Calculated properties

PbSn2S3 in P-3m1 (uniaxial strain ∥ [1-100]: -1.5%) was studied in PBEsol, where its calculated E_g equals 0.00 eV.
C2H6Cd in P21/c was studied in PET-OMAD-S+D3(BJ) (machine-learned potential), where its V/N equals 9.3 Å3/atom. In the lab, C2H6Cd (P21/c) shows a volume of 11.16 Å³/atom (150 K, diffraction).
La2Si2O7 (lanthanum pyrosilicate) in C2/m was studied in evGW0@r2SCAN, where its calculated E_g equals 7.46 eV.
Within CHGNet 0.3.0 (machine-learned potential), TiVO4 in C2/m is found to have a bulk elastic modulus of 135 GPa.